Computed values

formula  space group  case  method  remark  result  experiment
L12 TaCo3  Pm-3m  -  r²SCAN+rVV10  -  density of states within about 0.2 eV of the Fermi level 0.698 states/eV per atom; mean Fermi velocity 3.008 10⁵ m/s  -
ordered Ta0.5Nb0.5Ga3  P4/mmm  +3% equibiaxial strain in (001)  DFT (LDA)  -  density of states within about 0.2 eV of the Fermi level 0.219 states/eV per atom  -
Pd  Fm-3m  -  DFT (LDA)  -  density of states within about 0.2 eV of the Fermi level 2.054 states/eV per atom; mean Fermi velocity 3.068 10⁵ m/s  -
AlBiPAs  Pmm2  under 2 GPa  revTPSS  doubtful  density of states within about 0.2 eV of the Fermi level 0.185 states/eV per atom  -
HgNa2  I4/mcm  -  WC  doubtful  density of states within about 0.2 eV of the Fermi level 0.420 states/eV per atom  -
1T-niobium ditelluride  P-3m1  +3% equibiaxial strain in (0001)  SCAN  -  density of states within about 0.2 eV of the Fermi level 0.648 states/eV per atom; mean Fermi velocity 4.449 10⁵ m/s  -
Pt3W  I4/mmm  -2.25% equibiaxial strain in (001)  DFT-PBE  -  density of states within about 0.2 eV of the Fermi level 0.605 states/eV per atom; mean Fermi velocity 4.992 10⁵ m/s; energy relative to the unstrained cell 18.85 meV/atom; mean in-plane stress, positive in tension -9.384 GPa  -
CaCu5-type Co5La  P6/mmm  -  DFT-PBEsol  -  density of states within about 0.2 eV of the Fermi level 1.667 states/eV per atom; spin polarisation near the Fermi level -80.07 %; largest spin moment on one atom 1.524 μB  ordered moment = 1.6 μB (for Co, 293 K, time-of-flight neutron powder diffraction)
praseodymium nitride (PrN)  Fm-3m  +0.5% equibiaxial strain in (001)  DFT-r2SCAN  -  density of states within about 0.2 eV of the Fermi level 3.314 states/eV per atom; mean Fermi velocity 0.485 10⁵ m/s; spin polarisation near the Fermi level 96.88 %; largest spin moment on one atom 1.776 μB; energy relative to the unstrained cell 4.802 meV/atom; mean in-plane stress, positive in tension 3.504 GPa  -
Mo2WNb  Cmm2  uniaxial ε_[100] = +3%, ε⊥ = 0  DFT-PBE  -  density of states within about 0.2 eV of the Fermi level 0.510 states/eV per atom; mean Fermi velocity 6.609 10⁵ m/s; energy relative to the unstrained cell 18.97 meV/atom; uniaxial stress, positive in tension 11.71 GPa  -
AlAuCu2  F-43m  using the Cu2AuSn cell parameters  SCAN  -  density of states within about 0.2 eV of the Fermi level 0.276 states/eV per atom; mean Fermi velocity 12.27 10⁵ m/s  -
MoVN2  P4/mmm  using the TiMoN2 cell parameters  DFT-PBE  -  density of states within about 0.2 eV of the Fermi level 0.830 states/eV per atom; mean Fermi velocity 3.653 10⁵ m/s; spin polarisation near the Fermi level 17.17 %; largest spin moment on one atom 0.778 μB  -
Nb2CN  P4/nmm  -  LAK  -  density of states within about 0.2 eV of the Fermi level 0.400 states/eV per atom  -
RuPC  Pmm2  -  DFT-PBEsol  -  density of states within about 0.2 eV of the Fermi level 0.459 states/eV per atom  -
NbMnSi2  P2_1  uniaxial ε_[010] = +1.6%, ε⊥ = 0  DFT-PBEsol  -  density of states within about 0.2 eV of the Fermi level 0.681 states/eV per atom; spin polarisation near the Fermi level 2.68 %; largest spin moment on one atom 1.168 μB; energy relative to the unstrained cell 3.637 meV/atom; uniaxial stress, positive in tension 5.206 GPa  -
Sn2NF4Cl  Pmmm  -  PBE+D3(BJ)  -  density of states within about 0.2 eV of the Fermi level 0.712 states/eV per atom  -
MnFePdNi  P4mm  -  DFT-PBEsol  -  density of states within about 0.2 eV of the Fermi level 0.704 states/eV per atom; mean Fermi velocity 3.531 10⁵ m/s; spin polarisation near the Fermi level -52.69 %; largest spin moment on one atom 3.412 μB  -
cubic niobium carbide  -  using the NbN cell parameters  DFT-r2SCAN  -  density of states within about 0.2 eV of the Fermi level 0.338 states/eV per atom  -
Zr3CN  R3c  +3% equibiaxial strain in (0001)  DFT-PBE  -  density of states within about 0.2 eV of the Fermi level 0.774 states/eV per atom  -
GaBAs2  R3m  on the lattice of GaBP2  WC  doubtful  density of states within about 0.2 eV of the Fermi level 0.050 states/eV per atom  -
AlSb  P4/mmm  -  DFT-PBEsol  -  density of states within about 0.2 eV of the Fermi level 0.545 states/eV per atom; mean Fermi velocity 12.56 10⁵ m/s  -
platinum monogermanide (PtGe)  P2_13  -  TPSS  -  density of states within about 0.2 eV of the Fermi level 0.301 states/eV per atom  -
NiLu2SiS6  P4/mmm  using the La2NiSiS6 cell parameters  DFT-PBEsol  -  density of states within about 0.2 eV of the Fermi level 0.400 states/eV per atom  -
In2KCP  P4mm  -2.25% (110) biaxial strain, out-of-plane dimension fixed  PBEsol+SOC  doubtful  density of states within about 0.2 eV of the Fermi level 0.141 states/eV per atom  -